Simulation summary

Within DFT (r2SCAN), Lu2O3 (space group Pnma, No. 62) is found to have a volume of 11.9 Å³/atom. Measurements on Lu2O3 (I213) find a volume of 14.02 Å³/atom (diffraction). GeSi7 (space group Pmm2) was studied in DFT (r2SCAN), where its volume equals 20.4 Å³/atom. Within PET-OMAD-S (machine-learned potential), NbTaW4 (space group Cmmm, No. 65) is found to have a volume of 16.3 Å³/atom. Ga4PBi2Sb (space group R3m, No. 160) was studied in DFT (r2SCAN), where its volume equals 28.1 Å³/atom. Within MACE-MPA-0 (machine-learned potential), HfTiPd (space group P4/nmm, No. 129) is found to have a volume of 17.8 Å³/atom. Within DFT (r2SCAN), KNa2P (space group Pmmn, No. 59) is found to have a volume of 28.0 Å³/atom. Within DFT-PBEsol, Ti2CuAl3 (space group R-3m, No. 166) is found to have a volume of 14.9 Å³/atom. Within PET-OMat-S (machine-learned potential), AlTaO4 (space group P2/c, No. 13) is found to have a volume of 10.3 Å³/atom. Experiment gives AlTaO4 (C2/m) a volume of 11.73 Å³/atom (diffraction). Within DFT (LDA), Sr2AlNbO6 (space group Fm-3m, No. 225) is found to have a volume of 11.4 Å³/atom. Within DFT (LDA), HfW (space group P21/m, No. 11) is found to have a volume of 17.5 Å³/atom. Be2CdZn3Se6 (space group P3m1, No. 156) was studied in DFT-PBEsol, where its volume equals 21.4 Å³/atom. Rb2H2S (space group C2/c) was studied in DFT-PBEsol, where its volume equals 22.6 Å³/atom. Within r2SCAN+D3(BJ), Zn2SeTe (space group P-4m2, No. 115) (+0.5% uniaxial deformation along [001]) is found to have a volume of 25.2 Å³/atom. Ga4C2SSe (space group I-4, No. 82) was studied in PET-OMAD-S (machine-learned potential), where its volume equals 16.2 Å³/atom. Within MACE-MPA-0 (machine-learned potential), LiTlSSe (space group I212121, No. 24) is found to have a volume of 26.3 Å³/atom. Hg5SeTe4 (space group I-4m2) was studied in PET-OMat-S (machine-learned potential), where its volume equals 35.7 Å³/atom. La2NBi (space group P4/nmm, No. 129) was studied in hybrid DFT (HSE06), where its volume equals 27.7 Å³/atom. CaCu2Si (space group P63/mmc) was studied in DFT (r2SCAN), where its volume equals 17.7 Å³/atom. Zn2CdGe3As6 (space group C2, No. 5) was studied in hybrid DFT (HSE06), where its volume equals 23.6 Å³/atom. Within PET-MAD-S 1.6+D3(BJ) (machine-learned potential), Ga2AlAs3 (space group P3m1, No. 156) is found to have a volume of 22.5 Å³/atom. Within HSEsol, GdSnN (space group P4/nmm, No. 129) (external pressure of 2 GPa) is found to have a volume of 21.2 Å³/atom. Within SevenNet-0 (machine-learned potential), Ga2AlP2As (space group Imm2, No. 44) is found to have a volume of 21.8 Å³/atom. AuCuGa2O4 (space group P-6m2, No. 187) (external pressure of 4 GPa) was studied in hybrid DFT (HSE06), where its volume equals 11.3 Å³/atom. ZrTaC2 (space group P4mm, No. 99) was studied in DFT-PBEsol, where its volume equals 11.8 Å³/atom.